Simulation summary

We ran GW (G₀W₀@r2SCAN) on NaBe$_4$P$_3$ in #123 (start: r²SCAN) and found that its computed energy gap is 1.42 eV.

When CuZn$_2$AlS$_4$ in #31 (temperature: 300) is calculated with r2SCAN, the phonon thermal conductivity κ$_{ph}$ in the direction where it is highest, from the Boltzmann equation with r2SCAN at 300 K is 11.14 W/m-K, the smallest principal value of the lattice thermal conductivity tensor at 300 K from the Boltzmann transport equation with r²SCAN is 10.46 W/m-K, the max-to-min anisotropy ratio of the phonon thermal conductivity at 300 K from r²SCAN BTE calculations is 1.06, the r2SCAN-BTE orientationally averaged lattice thermal conductivity at 300 K in the isotopically pure limit is 10.84 W/m-K, the mean phonon Γ/ω at 300 K (r2SCAN BTE) is 2.3 % and the relative coherence contribution to the lattice thermal conductivity at 300 K (BTE, r2SCAN) is 1 %.

When MgZr$_3$P$_4$ in #221 is calculated with r2SCAN, the line resistivity at 8 nm linewidth and 300 K (square cross-section, r2SCAN) is 41.6 micro-ohm cm.

When Rb$_2$BiInBr$_6$ in #87 is calculated with HSE06, the computed energy gap is 1.28 eV.

We ran r2SCAN on karrooite (MgTi$_2$O$_5$) in #63 and found that its computed Kane energy parameter of the lowest vertical band-to-band transition is 0.00 eV.

When Ti$_4$Ru$_5$Sb$_2$ in #164 is calculated with r2SCAN, the density is 8.85 g cm⁻³ and the atomization energy per atom is 5.62 eV/atom.

When Cs$_2$MoAs$_2$ in #148 is calculated with r2SCAN, the mean atomic volume is 34.2 Å^3/atom.

When KYNi$_3$As$_3$O in #129 is calculated with r2SCAN, the E$_f$ is -1.14 eV/atom.

When Mo2CuBe3 in P63/mmc is calculated with r2SCAN, the mean atomic volume is 10.9 Å^3/atom.

When CaIrO3-type Al$_2$O$_3$ in #63 is calculated with HSE06, the total magnetic moment per atom is 0.00 μB/atom.

When KAuS in #63 is calculated with HSE06, the ion-clamped dielectric constant is 3.95, the min ω$_{opt}$(Γ) is 32 cm⁻¹ and the max. Gamma-point phonon frequency (incl. LO/TO splitting) is 359 cm⁻¹.

We ran r2SCAN on HoIn$_3$Te$_4$ in #166 and found that its density is 6.55 g cm⁻³, its energy relative to the most stable decomposition products is 82 meV atom⁻¹ and its density of states at the Fermi level is 0.21 per eV per atom.

When zircon-type YAsO$_4$ in #141 is calculated with r2SCAN (remark: without LO-TO splitting), the ω$_{max}$(Γ) is 887 cm⁻¹. Experimentally, it has a highest zone-centre phonon of 888 cm⁻¹ (powder, Raman).

We ran r2SCAN on ScNiP in #187 and found that its E$_f$ is -1.26 eV/atom.

When LiLa$_2$SbO$_6$ in #148 is calculated with PBEsol, the E$_f$ is -2.67 eV/atom.

We ran r2SCAN on Li$_2$CaGeO$_4$ in #121 (remark: without LO-TO splitting) and found that its ω$_{max}$(Γ) is 723 cm⁻¹.

When matlockite-type BiOI is calculated with r2SCAN+rVV10 with independent particles and r2SCAN+rVV10's gap, the ion-clamped dielectric constant within the independent-particle approximation (IPA) is 7.49 and the difference in optical absorption threshold between polarizations is 0.39 eV.

When Rb3Sb2Cl9 in P-3m1 is calculated with r2SCAN+rVV10, the total magnetic moment per atom is 0.00 μB/atom.

We ran r2SCAN+rVV10 on LiSb$_5$S$_8$ in #2 and found that its static k value is 44.4.

We ran r2SCAN, averaged at 300 K on SnSe in C2/m and found that its ⟨m$_h$*⟩ is 0.30 m_0. Measurements on SnSe (orthorhombic, Pnma) find a hole mass of 0.15 m_e (density-of-states).

When Ru2OsIr3Be2 in P4/mmm is calculated with r2SCAN, the density is 16.68 g cm⁻³, the energy relative to the most stable decomposition products is 57 meV atom⁻¹, the atomization energy per atom is 6.47 eV/atom and the density of states at the Fermi level is 0.62 per eV per atom.

We ran r2SCAN, from the optical spectrum on ScPtGe in #62 and found that its conduction-electron plasma energy is 3.99 eV.

When KBr$_2$Cl in #62 is calculated with r2SCAN+rVV10, the E$_f$ is -1.16 eV/atom.

We ran HSE06+D3 on MgSbO$_2$Cl in #11 and found that its total magnetic moment per atom is 0.00 μB/atom.

We ran r2SCAN on AuTi5N4 in R-3m and found that its total magnetic moment per atom is 0.00 μB/atom.

We ran r2SCAN+rVV10 on CaHg$_5$TlF in #129 and found that its density is 11.46 g cm⁻³, its energy relative to the most stable decomposition products is 27 meV atom⁻¹, its atomization energy per atom is 2.06 eV/atom and its density of states at the Fermi level is 0.33 per eV per atom.

We ran r2SCAN on TiGeSi in #63 and found that its ω$_{ln}$ is 27.1 meV and its λ$_{ep}$⟨(ħω)²⟩ with the r²SCAN functional is 183 meV².

When Ba5CdC12O12N12 in R-3 is calculated with r2SCAN+rVV10, the mean atomic volume is 12.7 Å^3/atom.

We ran r2SCAN+rVV10 on NdAgBi$_2$ in #129 (remark: 4f moments left out) and found that its total magnetic moment per atom is 0.00 μB/atom.

When NaZn$_2$ScS$_4$ in #156 is calculated with r2SCAN, the relative coherence contribution to the lattice thermal conductivity at 300 K (BTE, r2SCAN) is 4 %, the ratio of the largest to the smallest principal lattice thermal conductivity at 300 K calculated with r2SCAN is 3.4, the lowest directional κ$_L$ at 300 K (r2SCAN) is 2.17 W/m-K, the mean fractional phonon linewidth ⟨Γ/ω⟩ at T = 300 K from r²SCAN is 1.6 %, the phonon thermal conductivity κ$_{ph}$ in the direction where it is highest, from the Boltzmann equation with r2SCAN at 300 K is 7.49 W/m-K and the phonon mean free path at which the normalized cumulative κ$_L$ reaches 0.5 (BTE with r2SCAN, T = 300 K) is 27.6 nm.

When Pb(N$_3$)Cl in #11 is calculated with r2SCAN+rVV10, the static k value is 33.0.

We ran r2SCAN+rVV10 on VO$_2$(OH) in #5 and found that its mean atomic volume is 10.2 Å^3/atom.